formula	symmetry	system	theory	result	experiment
B1 calcium telluride	-	+1% uniaxial deformation along [001]	GW (G0W0@PBE)	theoretical direct gap Eg,dir 3.949 eV	-
potassium antimonide	P63/mmc, no. 194	at 1 GPa	HSE06@PBE	theoretical direct gap Eg,dir 1.119 eV	K3Sb (hexagonal, Na3As type, P63/mmc): band gap 1.1 eV (n-type)
LaLuAl2O6	I-42m, no. 121	-	r2SCAN	hole effective mass mh* harmonically averaged over directions 1.136 m_0	-
Mn2FeNi9	P4/mmm	-	LDA	electronic density of states near the Fermi level (within about 0.4 eV) 1.021 states/eV per atom; electron spin polarization in an energy window around EF -5.50 %; largest single-site spin moment (m_max) 3.034 μB	-
HgCd4S3Se2	R3m	-	MACE-MPA-0 (machine-learned potential)	C44 11.35 GPa; Poisson's ratio (Voigt–Reuss–Hill average) 0.368; polycrystalline P-wave velocity 3.411 km/s; transverse acoustic velocity vT in polycrystalline form 1.558 km/s; θD^el 172.1 K	-
WMoS2Se2	P3m1, no. 156	-3.6% (0001) biaxial strain, out-of-plane dimension fixed	PBE+D3(BJ)	nearest-neighbor distance averaged over all atoms 2.436 angstrom; shortest Mo–neighbor distance in the first coordination shell 2.379 angstrom; maximum first-shell Mo–neighbour separation r_max 2.504 angstrom	-
SnSi5C6	C2, no. 5	at 20 GPa	r2SCAN	electron effective mass 0.29 m_0	-
lithium iodide	P63mc, no. 186	biaxial ε∥ = +2.4%, (0001) plane	PBEsol	theoretical direct gap Eg,dir 4.053 eV	LiI (P63mc): optical gap 6.12 eV (film, exciton spectrum)